C5H6O2 (P212121): theory against experiment

### Volume
| source | value | notes |
|---|---|---|
| r2SCAN+rVV10 | 8.34 Å³/atom | calculated |
| expt. | 9.19 Å³/atom | 163 K, diffraction |